First-principles data

Crystal & Space group & Case & Method & Result & measured \\
\hline
CaZn2Sb2 & P-3m1 & -0.5% biaxial strain in the (0001) plane & optB86b-vdW & density of states within about 0.2 eV of the Fermi level 0.040 states/eV per atom; energy relative to the unstrained cell 0.354 meV/atom; mean in-plane stress, positive in tension -0.488 GPa & - \\
YP$_{6}$ & Pm$\bar{3}$m, no. 221 & - & SCAN & volume 25.6 Å³/atom & - \\
Zr$_{2}$CN & P4/mmm, no. 123 & - & r²SCAN+rVV10 & density of states within about 0.4 eV of the Fermi level 0.236 states/eV per atom & - \\
YGaN$_{2}$ & P$\bar{4}$m2, no. 115 & at 7.5 GPa & PET-MAD-S 1.6 (machine-learned potential) & volume 13.9 Å³/atom & - \\
NbGeSb & P4/nmm, no. 129 & - & r2SCAN & resistivity times mean free path, ρλ (along c) 58.34 10⁻¹⁶ Ω m² & - \\
antifluorite Na$_{2}$Se & - & -1% biaxial strain in the (110) plane & PET-OMat-S (machine-learned potential) & energy relative to the unstrained cell 0.704 meV/atom; mean in-plane stress, positive in tension -0.432 GPa & - \\
L12 LaPd$_{3}$ & - & - & r2SCAN & volume 18.5 Å³/atom & volume = 18.89 Å³/atom (diffraction) \\
ordered Cd$_{0.5}$Zn$_{0.5}$Se & P$\bar{4}$m2, no. 115 & at 2 GPa & PBEsol & volume 24.4 Å³/atom & - \\